DFT results

Within DFT (PBE), a free-standing 2D crystal of Sb2 Sn1 Te4 is found to have a calculated electronic band gap of 0.62 eV.
Experiment gives unstrained Ag (Fm-3m) a band gap of 0 eV (a metal, no gap). Within revPBE+D3(BJ), Ag (Fm-3m) (+2% uniaxial strain along [001]) is found to have a calculated electronic band gap of 0.00 eV.
Experimentally, unstrained Ga (Cmce) has a band gap of 0 eV (a metal, no gap). Within PW91, Ga (#64) (-2% uniaxial deformation along [010]) is found to have a calculated electronic band gap of 0.00 eV.
LiLa2RuO6 (P21/c) (+1.5% biaxial strain in the (100) plane) was studied in HSE06@PBE (remark: not the ground state), where its calculated electronic band gap equals 2.25 eV.
Experiment gives GeSe2 (amorphous) an optical gap of 2.2 eV (optical absorption). cristobalite-like GeSe₂ (#122) was studied in rev-vdW-DF2, where its calculated electronic band gap equals 1.17 eV.
Mg₂ZnO₃ (magnesium zinc oxide) (#164) was studied in PBE0, where its calculated electronic band gap equals 5.39 eV.
SnPb3SSe2Te (Pmmm) was studied in hybrid DFT (HSE06) (remark: doubtful: the step to a band edge, which was taken from another method's bands, may not hold here), where its calculated electronic band gap equals 0.00 eV.
PbAl2ZrO6 (I-42m) was studied in DFT (PBEsol), where its calculated electronic band gap equals 1.93 eV.
Within DFT (PBE), O3-NaCrO2 (R-3m) is found to have a calculated electronic band gap of 1.45 eV.
Ge1 Si1 Ti1 Zr1 (#6) was studied in MS2, where its calculated electronic band gap equals 0.00 eV.
MgAl4HfN6 (Cm) was studied in PBE0@PBE, where its calculated electronic band gap equals 5.76 eV.
Within DFT (PBEsol), intermetallic FePtNi₆ (#63) (+0.75% equibiaxial strain in (010)) is found to have a calculated electronic band gap of 0.00 eV.
K4Na4SiGe3As8 (C2) (-3.6% biaxial strain in the (001) plane) was studied in PBE0@PBE, where its calculated electronic band gap equals 2.07 eV.
Within HSE06@PBE, a sheet of WMoSe4 is found to have a calculated electronic band gap of 2.10 eV.
ordered AlP₀.₅As₀.₅ (#115) (lattice fixed to that of Ga₂PAs) was studied in HSE06@PBE, where its calculated electronic band gap equals 1.85 eV.
Within WC, ordered Hf₀.₄Zr₀.₆O₂ (#166) is found to have a calculated electronic band gap of 3.28 eV.
Within DFT (LDA), C4 Pt1 Si4 Sn1 (#160) is found to have a calculated electronic band gap of 0.19 eV.
ScInN2 (R-3m) was studied in HSEsol+SOC, where its calculated electronic band gap equals 3.00 eV.
AgInAsCl (P3m1) was studied in GW (G0W0 from PBE), where its calculated electronic band gap equals 0.87 eV.
Experimentally, unstrained Cs2TeCl6 (Fm-3m) has an optical gap of 3.15 eV (powder, 300 K, UV-vis absorption). vacancy-ordered double perovskite Cs₂TeCl₆ (#225) (+2% equibiaxial strain in (001)) was studied in GW (G0W0 from PBE), where its calculated electronic band gap equals 4.25 eV.
Within GW (G0W0 from PBE), ordered Hf₀.₅Zr₀.₅O₂ (#166) is found to have a calculated electronic band gap of 4.92 eV.
Within hybrid DFT (HSE06), Pb₂SnTiO₆ (lead tin titanium oxide) (#99) is found to have a calculated electronic band gap of 3.50 eV.
Fe1 O3 S1 Sc2 (#187) (non-spin-polarized) was studied in DFT (PBE), where its calculated electronic band gap equals 0.00 eV.
cubic K₂SnCl₆ (#225) (+2.25% equibiaxial strain in (001)) was studied in PBE+D3(BJ), where its calculated electronic band gap equals 2.43 eV.
Measurements on unstrained SiC (phase not stated) find a band gap of 3.0 eV (indirect, at low temperature). SiC (Amm2) (+3% biaxial strain in the (001) plane, other dimensions held) was studied in DFT (PBE), where its calculated electronic band gap equals 0.46 eV.
ordered GaSe₀.₇₅S₀.₂₅ (#156) (-1% equibiaxial strain in (0001)) was studied in r2SCAN+D3(BJ), where its calculated electronic band gap equals 1.54 eV.
In experiments on In0.75Al0.25P (alloy, P63mc), the band gap is 2.05 eV (nanostructure, 300 K, cathodoluminescence). Within RPBE, ordered In₀.₇₅Al₀.₂₅P (#121) is found to have a calculated electronic band gap of 1.09 eV.
WMoSTe3 (P3m1) was studied in GW (G0W0 from PBE), where its calculated electronic band gap equals 0.74 eV.
Experimentally, unstrained CdS (sphalerite, F-43m) has a band gap of 2.42 eV (298 K). zincblende CdS (-1.5% equibiaxial strain in (110)) was studied in B3PW91, where its calculated electronic band gap equals 2.32 eV.
In the lab, SnO2 (P42/mnm) shows a band gap of 3.5 eV (n-type electrode). rutile SnO₂ (#136) was studied in HSE06@PBE, where its calculated electronic band gap equals 2.34 eV.
A sheet of SnS was studied in HSE06@PBE, where its calculated electronic band gap equals 1.86 eV.
TiSnTe₄ (titanium tin telluride) (#156) was studied in hybrid DFT (HSE06), where its calculated electronic band gap equals 0.00 eV.